As measured, TiSe (P63/mmc) has a volume of 17.06 Å³/atom (diffraction). We ran HISS on TiSe [P63/mmc] and found that its volume is 16.5 Å³/atom. When Mg2ZnO3 [Immm] is calculated with MACE-MPA-0 (machine-learned potential), the volume is 10.9 Å³/atom. When HfTa2 [P6/mmm] is calculated with PBEsol, the volume is 19.2 Å³/atom. When unstrained AgGaS2 (I-42d) is measured, the volume is 21.15 Å³/atom (diffraction). When tetragonal AgGaS2 (uniaxial strain ε = +0.75% along [001]) is calculated with N12, the volume is 21.1 Å³/atom. We ran r²SCAN on CsS3Si [P-1] and found that its volume is 28.4 Å³/atom. When ordered PtS1.5Te0.5 [P3m1] (biaxially strained by +1.5% in the (0001) plane) is calculated with rVV10, the volume is 20.8 Å³/atom. When LiYTe2 [I41/amd] is calculated with AM05, the volume is 27.8 Å³/atom. When Na2HgF5 [P4/mmm] is calculated with HSE06, the volume is 18.2 Å³/atom. We ran HSE06 on Ba3SeO6 [R-3] and found that its volume is 15.7 Å³/atom. When AgAl3Au5Zr3 [Imm2] is calculated with PET-OMat-S (machine-learned potential), the volume is 18.4 Å³/atom. We ran PET-OMAD-S (machine-learned potential) on AgCuZnSiSe4 [I-4] and found that its volume is 22.1 Å³/atom. We ran PBEsol on AgInSr [Imm2] (biaxially strained by -0.75% in the (001) plane) and found that its volume is 26.3 Å³/atom. We ran r2SCAN+SOC on Pd7Sn [Fm-3m] and found that its volume is 15.5 Å³/atom. We ran PBEsol on Ba2NbO6Zr [Fm-3m] (at a pressure of 2 GPa) and found that its volume is 13.9 Å³/atom. When CoCuInTi [F-43m] is calculated with OFR2, the volume is 14.0 Å³/atom. When Rh2PdZn3 [P4/mmm] (at 12 GPa) is calculated with r2SCAN+D3(BJ)-ATM, the volume is 12.7 Å³/atom.